First-principles data

With r²SCAN, we obtain for SrMnN2 (P21/c) a density of 4.91 g/cm³, an energy above competing phases of 31 meV/atom and a cohesive energy of 4.46 eV/atom.
Calculations on the point defect V(Co)[0] in rhombohedral Mn₃CoSi₄ (No. 146) (Co-rich) with r²SCAN yield a formation energy of 1.5 eV.
Calculations on monoclinic In₅As₃S₃ (No. 8) with r²SCAN+rVV10 yield a volume of 27 Å³/atom.
Measurements on SrCN2 (R-3m) find a volume of 17.12 Å³/atom (293 K, diffraction). Calculations on beta-SrCN₂ with r²SCAN+rVV10 yield a volume of 17 Å³/atom.
With r²SCAN, we obtain for cubic Ba₃Ta₄O₁₂ (No. 229) a shear modulus of 121 GPa and a Young's modulus of 302 GPa.
Calculations on tetragonal TiGeSe(0 0 1) (No. 129) with r²SCAN yield a work function of 5.1 eV.
With r²SCANh, we obtain for triclinic Li₁₅CuTa₁₆O₄₈ (No. 2) a formation energy of -2.8 eV/atom.
With r²SCAN, we obtain for rhombohedral UHfN₂ (No. 166) (remark: the magnetic order is undecided) a largest atomic moment of 1.63 μB, a magnetisation of 0.47 T, a size of the spin polarisation at Fermi level of 8 % and a lead of parallel spins over the best other order of 4 meV per magnetic atom.